Calculated properties

With DD-RSH-CAM with spin-orbit coupling, we obtain for tetragonal LiBeAs [P4/nmm] a calculated E_gap of 1.61 eV.
Calculations on rhombohedral CsBeI3 [R3m] with DD-RSH-CAM with spin-orbit coupling yield a calculated E_gap of 5.44 eV.
With r²SCAN, we obtain for monoclinic Ba2LaAg5S6 [C2/m] a calculated E_gap of 1.70 eV.
With rev-vdW-DF2, we obtain for tetragonal NaOH [P4/nmm] a calculated E_gap of 3.18 eV.
As measured, BN (R3m) has an optical gap of 5.95 eV (3-layer polytype, 8 K, micro-photoluminescence). Calculations on r-BN with GW (G₀W₀@r²SCAN) yield a calculated E_gap of 6.43 eV.
Calculations on glaserite-type Tl2MoO4 with r²SCAN+rVV10 yield a calculated E_gap of 3.18 eV.
As measured, CaMgZnN2 (alloy, P-3m1) has a band gap of 2.45 eV (300 K, band-to-band photoluminescence peak). With r²SCAN, we obtain for CaMgZnN2 [P3m1] a calculated E_gap of 1.67 eV.
In the lab, CaMoO4 (I41/a) shows a band gap of 4.5 eV (tetragonal scheelite, single crystal, optical absorption). Calculations on scheelite-type CaMoO4 [I41/a] with HSE06 yield a calculated E_gap of 4.88 eV.
Calculations on monoclinic RbCrI3 [C2/c] with HSE06 yield a calculated E_gap of 2.30 eV.
With r²SCAN, we obtain for cubic RhZnAs [F-43m] a calculated E_gap of 0.00 eV.
Calculations on rhombohedral Re3SnAs6 [R-3m] with HSE06 yield a calculated E_gap of 0.91 eV.
With optB86b-vdW, we obtain for BiSnBr [P3m1] a calculated E_gap of 0.39 eV.
Calculations on tetragonal Zr3TeSe [I4mm] with r²SCAN yield a calculated E_gap of 0.00 eV.
Calculations on orthorhombic Rb2CrSe2 [Ibam] with HSE06 yield a calculated E_gap of 2.14 eV.
As measured, KNa2Sb (Fm-3m) has a band gap of 1.0 eV. With HSE06, we obtain for KNa2Sb [Fm-3m] a calculated E_gap of 1.50 eV.
With r²SCAN+U, we obtain for rhombohedral GaCrF6 [R-3] a calculated E_gap of 3.60 eV.